Calculations on monoclinic Ni₄Si₃Ge (Pm, no. 6) with DFT (PBEsol) yield a V/N of 12.1 Å³ per atom. Experiment gives SrSnO3 (Pnma) at ambient pressure a volume of 13.07 Å³/atom (diffraction). Calculations on cubic SrSnO₃ (Pm3̄m, no. 221) (at 5 GPa) with r2SCAN meta-GGA yield a V/N of 13.1 Å³ per atom.